First-principles data

At the r2SCAN+rVV10 level, Cs$_{2}$MgFe(CN)$_{6}$ [#225] shows a bulk modulus K of 58 GPa.

According to r2SCAN meta-GGA, Mo3Ni3BP2 [P-62m] has a bulk modulus K of 269 GPa.

At the DFT (PBE) level, Mo2ReB3 [Cmcm] shows a bulk modulus K of 322 GPa.

At the r2SCAN meta-GGA level, double perovskite Ca$_{2}$ScTaO$_{6}$ shows a bulk modulus K of 169 GPa.

At the r2SCAN meta-GGA level, Os$_{2}$SbS$_{3}$ [#12] shows a bulk modulus K of 153 GPa.

At the r2SCAN meta-GGA level, AuGaO$_{2}$ [#194] shows a bulk modulus K of 179 GPa.

According to r2SCAN meta-GGA, RbNaSi2H6 [Cm] has a bulk modulus K of 11 GPa.

At the r2SCAN meta-GGA level, NaPdPtZn3 [P-6m2] shows a bulk modulus K of 91 GPa.

According to r2SCAN meta-GGA, CrB-type CaSi [#63] has a bulk modulus K of 57 GPa.

According to r2SCAN meta-GGA, SrPd$_{2}$Si$_{2}$ [#139] has a bulk modulus K of 100 GPa.

According to DFT (PBE), Zr$_{3}$O [#167] has a bulk modulus K of 133 GPa.

At the r2SCAN meta-GGA level, SrPd$_{2}$As$_{2}$ [#139] shows a bulk modulus K of 90 GPa.

According to r2SCAN meta-GGA, LiBAs$_{2}$ [#6] (nonmagnetic calculation) has a bulk modulus K of 58 GPa.

According to r2SCAN meta-GGA, Cu$_{3}$TiO$_{4}$ [#2] has a bulk modulus K of 106 GPa.

At the DFT (PBE) level, BeO [#225] shows a bulk modulus K of 242 GPa. When BeO (P63mc) is measured, the bulk modulus is 224.4 GPa.

At the DFT (PBE) level, TiMoS2 [P-3m1] shows a bulk modulus K of 168 GPa.

At the r2SCAN meta-GGA level, HfAuGa [P-6m2] shows a bulk modulus K of 149 GPa.

According to r2SCAN meta-GGA, KNi$_{5}$SiAs$_{2}$ [#123] has a bulk modulus K of 73 GPa.

At the r2SCAN meta-GGA level, Mg$_{3}$Hf$_{2}$Ta$_{2}$S$_{8}$ [#8] shows a bulk modulus K of 107 GPa.

At the r2SCAN meta-GGA level, TaCuSi$_{2}$ [#129] shows a bulk modulus K of 181 GPa.

According to DFT (PBE), EuP2N4 [I-4] has a bulk modulus K of 129 GPa.

At the r2SCAN meta-GGA level, CeWFeB6 [Imm2] shows a bulk modulus K of 226 GPa.

At the DFT (PBE) level, MoN2 [P63/mmc] shows a bulk modulus K of 327 GPa. As measured, MoN2 (3-layer polytype, R3m) has a bulk modulus of 77 GPa (powder, 300 K, synchrotron XRD in diamond-anvil cell).

At the DFT (PBE) level, Zn$_{2}$CoO$_{4}$ [#74] shows a bulk modulus K of 160 GPa.

According to r2SCAN meta-GGA, ScRhGe [#62] has a bulk modulus K of 147 GPa.

According to DFT (PBE), Cs$_{2}$LiGaF$_{6}$ [#164] has a bulk modulus K of 22 GPa.

According to r2SCAN meta-GGA, GaAlB2O6 [C2/c] has a bulk modulus K of 255 GPa.

According to r2SCAN meta-GGA, Mn3Ru [I4/mmm] has a bulk modulus K of 132 GPa.

According to r2SCAN+rVV10, RbS [#71] has a bulk modulus K of 17 GPa.

At the r2SCAN meta-GGA level, Ba2Ni3Pd12Ag2 [R-3m] shows a bulk modulus K of 118 GPa.

According to r2SCAN+rVV10, HgTh2N2S2 [C2/m] has a bulk modulus K of 83 GPa.

According to r2SCAN+rVV10, brannerite-type MnV$_{2}$O$_{6}$ [#12] has a bulk modulus K of 105 GPa.